DFT results

| crystal | space group | expt. | theory | computed band gap [eV] |
|---|---|---|---|---|
| Ba8Sr2Zn intermetallic | Immm, #71 | - | r2SCAN | 0.00 |
| Ca2NiGe3 (calcium nickel germanide) | Fmmm, #69 | - | r2SCAN | 0.00 |
| C11H17Br2N3Zn | P-1, #2 | - | r2SCAN+rVV10 | 2.51 |
| Bi2MoO6 (bismuth molybdenum oxide) | Pca2_1, #29 | band gap = 2.64 eV (orthorhombic gamma (Aurivillius), powder, UV-visible diffuse reflectance) | HSE06 | 3.21 |